Calculated properties

CrAs2 [P-6m2] by DFT-LDA → average volume per atom 16 Å3/atom
Al3Co [P6_3/mmc], under uniaxial strain of +0.75% in the [0001] direction by DFT-LDA → average volume per atom 13 Å3/atom
CaAg2Se4 [I41/a] by PET-MAD-S 1.6 (machine-learned potential) (remark: doubtful: it relaxed to a cell whose proportions differ from the given one's by over 8%) → average volume per atom 25 Å3/atom
B2PAs [I-42d], under uniaxial strain of -0.8% in the [001] direction by GFN1-xTB (tight binding) → average volume per atom 12 Å3/atom
MgCd5Se4Te2 [P3m1], under uniaxial strain of +1.6% in the [11-20] direction by r2SCAN meta-GGA → average volume per atom 31 Å3/atom
Pt2HfSSe5 [Cm] by PET-OMAD-S+D3(BJ) (machine-learned potential) (remark: doubtful: it relaxed to a cell whose proportions differ from the given one's by over 8%) → average volume per atom 20 Å3/atom
CSe2 [Pa-3], at 2 GPa by r2SCAN+rVV10 → average volume per atom 25 Å3/atom
C5H5NO3S [P21/c], at 2 GPa by HSE06+D3(BJ) → average volume per atom 9 Å3/atom; vs lab value: C5H5NO3S (P21/c) at ambient pressure: volume 10.26 Å³/atom (298 K, diffraction)
Sr2Pd4As3Pb [P-4m2], biaxially strained by -2.25% in the (110) plane by MS-B86bl → average volume per atom 21 Å3/atom
IrSr2 [C2/m] by r2SCAN+D3(BJ)-ATM → average volume per atom 31 Å3/atom
AlIrNbLi [P-42m], biaxially strained by -0.8% in the (100) plane by DFT (PBEsol) → average volume per atom 14 Å3/atom
Sn2InAuNi8 [P3m1], under 8 GPa by vdW-DF2 → average volume per atom 14 Å3/atom